When a sheet of BiSbSe3 is calculated with PET-MAD-S 1.6 (machine-learned potential), the E_form is -0.3 eV per atom.

When tetragonal Ti-W-Ru compound TiW4Ru5 (P4/mmm, no. 123) (+2.4% biaxial strain in (001), no Poisson relaxation) is calculated with DFT (LDA), the average DOS within approximately ±0.2 eV of the Fermi level is 0.909 states/eV per atom.

When monoclinic VMo3S7Se (Cm, no. 8) (at 2 GPa) is calculated with GFN1-xTB (tight binding), the calculated band-gap energy is 0.0 eV.

We ran DFT-PBEsol on tetragonal LuYAl2O6 (lutetium yttrium aluminum oxide) (P4/mmm, no. 123) and found that its reciprocal of the direction-averaged inverse hole effective mass is 0.725 m0.

We ran PBE+D3(BJ) on monoclinic TaMoSe4 (tantalum molybdenum selenide) (Cm, no. 8) ((100) in-plane biaxial strain of -1%) and found that its a is 12.61 Å, its length of lattice vector b is 3.325 Å, its unit-cell edge length c is 5.772 Å, its density is 8.234 g/cc, its mean nearest-neighbor separation is 2.546 Å and its shortest bond length from Se to its first coordination sphere is 2.538 Å.

When trigonal ordered Cs0.5Rb0.5Cl (P-3m1, no. 164) is calculated with PBE0, the calculated band-gap energy is 7.0 eV.

When rhombohedral ordered Hf0.2Zr0.8N (R-3m, no. 166) is calculated with PET-OMat-S (machine-learned potential), the G_VRH is 130.3 GPa, the Young's modulus (Voigt–Reuss–Hill average) is 330.7 GPa, the C11 is 403.4 GPa, the C12 is 143.3 GPa, the C13 is 170.8 GPa and the C33 is 371.8 GPa.

When CuCrTiS4 (Imma) (-0.5% biaxial strain in the (100) plane) is calculated with DFT (r2SCAN), the a is 7.002 Å, the length of lattice vector b is 7.056 Å, the unit-cell edge length c is 9.861 Å, the density is 3.976 g/cc, the mean nearest-neighbor separation is 2.297 Å and the shortest bond length from Cu to its first coordination sphere is 2.248 Å. When unstrained CuCrTiS4 (spinel, Fd-3m) is measured, the density is 3.93 g/cm³ (X-ray density).

We ran PBE0@PBE on wurtzite ZnS (P63mc, no. 186) (input structure: wurtzite (B4)) and found that its calculated band-gap energy is 4.2 eV. Experiment gives it a band gap of 3.91 eV (2H, 2 K, gap at Gamma).

We ran DFT-PBE on monoclinic ordered Ge0.75Si0.25 (Cm, no. 8) (remark: doubtful: it includes the strain energy of another functional's geometry) and found that its E_form is 0.0 eV per atom.

When trigonal SnCdSTe (P3m1, no. 156) is calculated with LDA (VWN), the calculated band-gap energy is 0.4 eV.

When CaMg2Bi2 (P-3m1) (-1.5% uniaxial strain along [0001]) is calculated with DFT-PBEsol, the reciprocal of the direction-averaged inverse hole effective mass is 0.100 m0, the energy relative to the unstrained structure is 1.223 meV per atom and the uniaxial stress (tension positive) is -0.808 GPa. As measured, unstrained CaMg2Bi2 (P-3m1) has a hole mass of 0.46 m_e (single crystal, density-of-states mass from room-temperature Seebeck and Hall data).